Simulation summary

At the DFT-PBEsol level, MgZnO₂ (space group Pmn2₁) shows an atomic volume of 12 Å^3/atom.
At the DFT-PBE level, D022 VNi₃ (pressure: 4 GPa) shows a unit cell dimension a of 3.507 Å, a length of lattice vector c of 7.173 Å, a mass per unit volume of 8.545 g cm⁻³, a ⟨dNN⟩ of 2.480 Å, a minimum first-shell distance around Ni of 2.480 Å and a first-shell Ni bond distance (max.) of 2.508 Å. Experimentally, VNi3 (I4/mmm) at ambient pressure has a = 3.543, c = 7.221 Å.
At the DFT-PBE level, Ga₂Te₅ (space group I4/m) (remark: without LO-TO splitting) shows a highest-frequency Γ mode without LO–TO splitting of 220 cm-1.
According to DFT-PBEsol, Mg₂TiHfO₆ (space group R3) has a mass per unit volume of 5.702 g cm⁻³, a ⟨dNN⟩ of 1.968 Å, a unit cell dimension a of 5.181 Å, a length of lattice vector c of 13.94 Å and a mean distance between the hafnium site and the 6 closest atoms of 2.087 Å.